Calculated properties

Experimentally, the (10-10) surface of ZnO (P63mc) has an electron affinity of 4.6 eV ((10-10) face). DFT (PBE) predicts that the (10-10) surface of wurtzite ZnO in P63mc (11.4 Å film) has an electron affinity of 4.9 eV. HSE06@PBE gives the (11-20) wurtzite AlP surface in P63mc (d_slab = 9.6 Å) an electron affinity of 3.7 eV. DFT (PBEsol) gives the (11-20) trigonal ZnSiN2 surface in P3m1 (d_slab = 6.1 Å) an electron affinity of 4.1 eV. PBE0@PBE predicts that the (001) pyrite-type CdSe2 surface (d_slab = 10.1 Å) has an electron affinity of 3.8 eV. Measurements on RbCl (Fm-3m) find an electron affinity of 0.5 eV (film, photoelectric yield with synchrotron radiation). PBE+D3(BJ) gives the (001) surface of rock-salt RbCl in Fm-3m (13.1 Å film) an electron affinity of 1.2 eV. HSE06@PBE gives the (110) chalcopyrite AgGaS2 surface in I-42d (d_slab = 4.0 Å) an electron affinity of 3.4 eV. revTPSS gives a freestanding sheet of As2Se3 an electron affinity of 3.7 eV. PBE+D3(BJ) predicts that a freestanding sheet of portlandite CaH2O2 (3 layers thick) has an electron affinity of 1.1 eV.